Computed values

1. TiVMnCo (space group P4mm): PET-OMat-S (machine-learned potential) lowest optical phonon at the zone centre (negative if imaginary) 153.1 cm⁻¹
2. Ta2NbN3 (space group P-6m2): PET-OMat-S (machine-learned potential) shear modulus (Hill average) 179.3 GPa, Young's modulus (Hill average) 452.6 GPa, energy relative to the P63/mmc order 3.334 meV/atom
3. Hf3TaTi2N6 (space group C2/m), ε_biax = -3% in the (001) plane: GGA-PBEsol calculated band gap 0.0 eV
4. MgO (space group Fm-3m), at 3 GPa: r²SCAN calculated smallest direct gap 5.901 eV [observed: MgO (Fm-3m) at ambient pressure: band gap 7.8 eV]
5. BiTe (space group P-3m1), ε_biax = -0.5% in the (0001) plane: PBE+D3(BJ) strain normal to the (0001) plane 0.551 %
6. alpha-GeSe (space group Pnma): HSE calculated smallest direct gap 1.439 eV [observed: smallest direct gap 1.15 eV (single crystal, room-temperature absorption)]
7. Si2CO6 (space group C2): optB88-vdW shear modulus (Hill average) 58.35 GPa, Young's modulus (Hill average) 145.0 GPa, Poisson's ratio (Hill average) 0.242, longitudinal speed of sound in a polycrystal 7.582 km/s, transverse speed of sound in a polycrystal 4.422 km/s
8. Nb2TaVO8 (space group Cmm2): GGA-PBE (remark: not the ground state) net magnetic moment 0.3 μB per atom
9. TiVC2 (space group P4/mmm): GGA-PBE density of states within about 0.2 eV of the Fermi level 0.432 states/eV per atom, mean Fermi velocity 4.252 10⁵ m/s
10. ordered Sn0.5Si0.5C (space group P3m1): GGA-PBE volume 13 Å³ per atom
11. Sn2GeSi (space group P3m1): RPBE (remark: without LO-TO splitting) highest zone-center phonon frequency 320 cm⁻¹
12. Ge2ZrTiO6 (space group R3m): GGA-PBEsol density 4.836 g/cm³, mean distance to the nearest neighbour 1.945 Å, lattice constant a 5.632 Å, lattice constant c 14.26 Å, mean distance from the Ge site to its 3 nearest neighbours 1.997 Å
13. WReS4 (space group P-6m2): vdW-DF-cx density of states within about 0.2 eV of the Fermi level 0.626 states/eV per atom, largest spin moment on one atom 0.000 μB
14. Cu2Mn2AsSb (space group P4mm): r²SCAN density of states within about 0.2 eV of the Fermi level 0.287 states/eV per atom, spin polarisation near the Fermi level -0.67 %, largest spin moment on one atom 3.811 μB
15. KSb2 (space group C2/m): GGA-PBEsol density of states within about 0.4 eV of the Fermi level 0.365 states/eV per atom
16. Gd2O3 (space group C2/m): MACE-MPA-0 (machine-learned potential) formation energy -3.6 eV per atom [observed: Gd2O3 (Ia-3): formation enthalpy -1819.6 kJ/mol (298.15 K)]
17. beta-HGaO2 (space group Pmn21): LDA mean electron effective mass 0.29 electron masses
18. AlGa2P3 (space group I-4m2): GFN1-xTB (tight binding) bulk modulus 69 GPa
19. CdZn3S2Te2 (space group Cmm2): AM05 mean electron effective mass 0.11 electron masses
20. LiFeS2O8 (space group C2/m), pressurized to 6 GPa: GGA-PBEsol volume 10 Å³ per atom
21. ordered Sn1.5Ge1.5N4 (space group R-3m), ε_biax = +2.25% in the (0001) plane, all other strains zero: GGA-PBEsol energy relative to the unstrained cell 16.77 meV/atom, mean in-plane stress, positive in tension 10.08 GPa
22. ferroelectric NaNO2, +1.6% [010] uniaxial strain: GGA-PBEsol energy relative to the unstrained cell 0.442 meV/atom, uniaxial stress, positive in tension 0.819 GPa
23. Cd3SSe2 (space group Cm), -0.5% [001] uniaxial strain: MACE-MPA-0 (machine-learned potential) energy relative to the unstrained cell 0.129 meV/atom, uniaxial stress, positive in tension -0.288 GPa
24. In3PSb2 (space group P3m1): GGA-PBEsol (remark: doubtful) density of states within about 0.2 eV of the Fermi level 0.055 states/eV per atom